formula; space group; case; expt.; theory; remark; result
ZnPb4SSe4; Imm2; -; -; GGA-PBEsol; without LO-TO splitting; highest zone-center phonon frequency 189 cm⁻¹
CsNbF6; R-3m; -; -; r2SCAN meta-GGA; -; "lowest optical phonon at the zone centre (negative if imaginary) 21.65 cm⁻¹; mean electronic relative permittivity 2.103; long-wavelength refractive index (mean over directions) 1.450; birefringence (extraordinary less ordinary index) 0.007"
CaNi2Sn2O7; I4/mmm; -; -; optPBE-vdW; not the ground state; net magnetic moment 0.32 μB per atom
CoNi2; I4/mmm; (001) biaxial strain, ε = -0.5%; -; mBEEF; -; net magnetic moment 1.06 μB per atom
ZnAg6Al; P-6m2; on the lattice of MgAg6Al; -; GGA-PBEsol; -; resistivity at 300 K 7.0 μΩ cm
Rb2KInBr4; P2/m; +2% uniaxial deformation along [001], cell otherwise fixed; -; GGA-PBEsol; without LO-TO splitting; highest zone-center phonon frequency 116 cm⁻¹
Bi2O2Se; I4/mmm; -; formation enthalpy = -0.907 eV per atom (give or take 0.035, at 298 K, from decomposition pressures); DFT-LDA; -; formation energy -1.17 eV per atom
YZn2Ge; P4/mmm; -; -; WC; -; calculated band gap 0.00 eV
FeTe; Fm-3m; -; -; r2SCAN+SOC; not the ground state; net magnetic moment 1.76 μB per atom
La2Ir; P-3m1; -; -; r2SCAN meta-GGA; -; resistivity at 300 K 32.0 μΩ cm
Y6WO12; R-3; (11-20) biaxial strain, ε = -3%; -; HISS+SOC; -; calculated smallest direct gap 5.091 eV
beta-PbO2; -; -0.75% [100] uniaxial strain; unstrained PbO2 (P42/mnm): highest zone-centre phonon = 653 cm⁻¹ (Raman); DFT-LDA; without LO-TO splitting; highest zone-center phonon frequency 669 cm⁻¹